optB88-vdW predicts that the (11-20) surface of Si2CGe (P63mc) (8.6 Å film) has an ionization potential of 4.46 eV.
PBE+D3(BJ) gives a two-dimensional crystal of Janus SnSSe (3 layers) (remark: doubtful) an ionization potential of 6.36 eV.
HSE06 hybrid DFT gives orthorhombic TiSnS$_4$(110) (Imma, No. 74) (10.2 Å film) an ionization potential of 6.87 eV.
DFT (PBEsol) predicts that monoclinic YSc$_2$In$_3$N$_6$(100) (C2/m, No. 12) (9.8 Å film) has an ionization potential of 4.38 eV.
DFT (PBE) gives 4H-Ge(0001) (P6$_3$/mmc, No. 194) (6.7 Å film, hydrogen-capped) an ionization potential of 4.64 eV.
DFT (PBEsol) predicts that ilmenite LiNbO$_3$(0001) (14.2 Å film) has an ionization potential of 6.75 eV.
DFT (PBEsol) gives a two-dimensional crystal of ordered W$_{0.5}$Mo$_{0.5}$Te$_{0.5}$Se$_{1.5}$ an ionization potential of 5.08 eV.
DFT (PBEsol) predicts that orthorhombic ordered Ga$_{0.5}$Al$_{0.5}$N(010) (Pmc2$_1$, No. 26) (11.0 Å film) has an ionization potential of 5.81 eV.
optB86b-vdW gives hexagonal La$_2$O$_2$S(11$\bar{2}$0) (6.1 Å film) an ionization potential of 4.17 eV.
r2SCAN+D3(BJ) predicts that a two-dimensional crystal of α-As$_2$Te$_3$ (2 layers) has an ionization potential of 4.83 eV.
revTPSS predicts that monoclinic KO$_3$Cl(010) (8.4 Å film) has an ionization potential of 6.63 eV.
revPBE+D3 predicts that trigonal Zn$_2$PI(11$\bar{2}$0) (P3m1, No. 156) (6.1 Å film) has an ionization potential of 5.41 eV.
DFT (PBE) gives monoclinic Ga$_2$O$_3$(100) (11.9 Å film) an ionization potential of 7.02 eV.
RPBE gives the (11-20) surface of Si3Ge2Sn (P3m1) (4.1 Å film, hydrogen-capped) an ionization potential of 4.97 eV.
HSEsol predicts that a sheet of WSTe (R3m) (2 layers) (remark: doubtful) has an ionization potential of 6.12 eV.
PBE+D3(BJ) predicts that the (110) surface plane of sphalerite (ZnS) (5.7 Å film) has an ionization potential of 5.96 eV. Experimentally, it has an ionisation energy of 7.5 eV ((110) face, photoemission).
PBE+D3 predicts that monoclinic Te$_5$Se(100) (P2, No. 3) (5.8 Å film) has an ionization potential of 5.31 eV.
DFT-LDA predicts that a sheet of orthorhombic Sb2Se3 (Pnma) (1 layer) has an ionization potential of 5.54 eV. Experimentally, Sb2Se3 (orthorhombic, Pbnm setting, Pnma) has an ionisation energy of 5.13 eV ((100) face, XPS valence band edge and secondary electron cut-off).
HSE06@PBE predicts that a (001) film of ZrSiO4 (about 8 Å thick) has an ionization potential of 8.70 eV.
PBE+D3(BJ) gives a two-dimensional crystal of orthorhombic AlOCl (Pmmn, No. 59) (1 layer) an ionization potential of 7.86 eV.
DFT-LDA gives the (11-20) surface of ZnSiN2 (P3m1) (7.7 Å film) an ionization potential of 5.54 eV.
PBEsol+D3(BJ) gives zinc-blende GaP(110) (11.7 Å film) an ionization potential of 5.32 eV. In the lab, the (110) surface of GaP (F-43m) shows an ionisation energy of 5.98 eV (single crystal, (110) face, 1x1 surface).
HSE03 gives a freestanding sheet of Sn2AsBr (Pmn21) (2 ML) an ionization potential of 5.34 eV.
HSE06+D3(BJ) gives a (001) film of SnO2 (about 8 Å thick) an ionization potential of 8.42 eV.